DFT results

With GW (G0W0 from HSE06), we obtain for Ga$_{4}$InP$_{5}$ in I$\bar{4}$m2, no. 119 a computed lowest direct bandgap of 2.312 eV. Calculations on Bi$_{2}$AlGa in R3m, no. 160 with PBEsol yield a volume per atom of 31.9 A^3/atom. Calculations on Heusler ScCu2In in Fm-3m with r²SCAN yield a DOS near E$_{F}$ (about ±0.2 eV) of 0.345 states/eV per atom, an average Fermi velocity of 6.387 10⁵ m/s, a polarization-averaged intraband plasma energy of 4.973 eV and a product of resistivity and electron mean free path, averaged over directions of 13.37 10⁻¹⁶ Ω m². With PET-OMat-S (machine-learned potential), we obtain for hexagonal delafossite CuYO$_{2}$ a mean phonon thermal conductivity κ$_{ph}$ at a temperature of 300 K of 18.22 W/mK, a lattice thermal conductivity perpendicular to the c axis at 300 K of 15.29 W/mK, a κ$_{L}$,c(300 K) of 24.09 W/mK and a Tr(κ$_{L}$)/3 at 300 K with zero isotopic mass variance of 18.35 W/mK. With BEEF-vdW, we obtain for Sc$_{3}$Cd$_{3}$P$_{3}$SeS$_{2}$ in Cm, no. 8 an average electron effective mass of 0.26 m₀. With OFR2, we obtain for AlGaTi$_{4}$N$_{2}$ in P$\bar{6}$m2, no. 187 a volume per atom of 12.8 A^3/atom. Calculations on Nb2Fe in P-3m1 (at 2.5 GPa) with r²SCAN yield a lattice parameter along the a axis of 4.402 Å, a c-axis lattice parameter of 5.393 Å, a calculated density of 8.867 g/cm3, a mean nearest-neighbour distance of 2.636 Å and a ⟨d$_{NN}$⟩ (Nb site, 8-fold coordination) of 2.699 Å. Calculations on WSi$_{5}$C$_{6}$ in P3m1, no. 156 with PET-OMat-S (machine-learned potential) yield a heat of formation of -0.07 eV atom⁻¹. With rev-vdW-DF2, we obtain for RbRhSe2 in R3m a volume per atom of 24.1 A^3/atom. Calculations on Cr3Si-type Nb$_{3}$Sb with MS1 yield a heat of formation of -0.38 eV atom⁻¹. With PBEsol, we obtain for Al$_{2}$MoW$_{5}$ in P$\bar{4}$m2, no. 115 an elastic stiffness c33 of 512.1 GPa, an elastic stiffness c44 of 123.0 GPa, a Hill-averaged Poisson ratio of 0.264, an isotropic aggregate V$_{P}$ of 5.596 km/s, a transverse wave speed c$_{T}$ in a polycrystalline solid of 3.168 km/s and a Debye temperature from elastic constants of 423.9 K. Calculations on Cs$_{3}$FrBr$_{4}$ in Cmmm, no. 65 (-0.75% equibiaxial strain in (010)) with r²SCAN yield a longest Fr–neighbour distance in the first coordination sphere of 3.715 Å and a relative change in the (010) interplanar spacing of 0.196 %. With HSE06, we obtain for Mg$_{2}$SrP$_{2}$O$_{8}$ in R$\bar{3}$, no. 148 (using the BaMg$_{2}$P$_{2}$O$_{8}$ cell parameters) a computed energy gap of 7.04 eV. Calculations on GaAlNb$_{3}$Ta$_{5}$Ge$_{2}$ in P1, no. 1 with PBEsol yield a volume per atom of 16.6 A^3/atom. Calculations on HfPt2Au in I4/mmm (-0.5% biaxial strain in the (001) plane) with HSE06 (remark: without LO-TO splitting) yield an ω$_{max}$(Γ) of 152 1/cm. With PBEsol, we obtain for Zn$_{2}$SrMgO$_{4}$ in I$\bar{4}$2m, no. 121 a bulk modulus B$_{0}$ of 99 GPa. With r²SCAN, we obtain for GeSiC in P3m1, no. 156 (under 6 GPa) a volume per atom of 13.4 A^3/atom. Calculations on SnGaPdLa in R3m, no. 160 with r²SCAN yield a heat of formation of -0.82 eV atom⁻¹. Calculations on Sn$_{2}$CGe in P6$_{3}$mc, no. 186 (-3.6% equibiaxial strain in (10$\bar{1}$0)) with HSE06 yield a DOS near E$_{F}$ (about ±0.2 eV) of 0.097 states/eV per atom, an elastic strain energy of 30.38 meV atom⁻¹ and a mean in-plane stress σ$_{∥}$ (positive = tensile) of -6.633 GPa. Calculations on GaInSc$_{5}$N$_{7}$ in R3m, no. 160 with r²SCAN yield a hole effective mass (harmonic mean over directions) of 0.643 m₀. With r²SCAN, we obtain for Ru$_{3}$Zr$_{5}$ in P4/mmm, no. 123 (-0.75% uniaxial deformation along [110]) a lattice parameter along the a axis of 3.273 Å, a c-axis lattice parameter of 13.86 Å, a calculated density of 8.494 g/cm3, a mean nearest-neighbour distance of 2.814 Å, a shortest Zr–neighbor distance in the first coordination shell of 2.812 Å and a longest Zr–neighbour distance in the first coordination sphere of 3.694 Å. Calculations on CdHgSe2 in Cm (-0.75% biaxial strain in the (001) plane) with PBEsol yield an elastic strain energy of 0.565 meV atom⁻¹ and a mean in-plane stress σ$_{∥}$ (positive = tensile) of -0.433 GPa. With PET-MAD-S 1.6 (machine-learned potential), we obtain for GaN in P42/mnm (at 8 GPa) a volume per atom of 11.4 A^3/atom. As measured, GaN (P63mc) at ambient pressure has a volume of 11.52 Å³/atom (diffraction). Calculations on TlAgGeBr$_{6}$ in P312, no. 149 with PBEsol (remark: doubtful: the gap is so narrow that the bands may be inverted) yield a hole effective mass (harmonic mean over directions) of 0.646 m₀.